Simulation summary

Crystal; Symmetry; Functional; Result; measured
Cd₅Te₄Se; No. 82; HSE06; theoretical least direct gap 1.18 eV; Cd5Te4Se (alloy, F-43m): band gap 1.43 eV (photoluminescence)
CaBiMgO₂(AsO₄); No. 62; HSE06; theoretical least direct gap 4.74 eV; -
V₂Mo₂O₁₁; No. 59; HSE06; theoretical least direct gap 2.36 eV; -
Al₃SbAs₂; No. 44; HSE06; "theoretical least direct gap 1.64 eV; theoretical band gap with spin-orbit coupling 1.53 eV"; -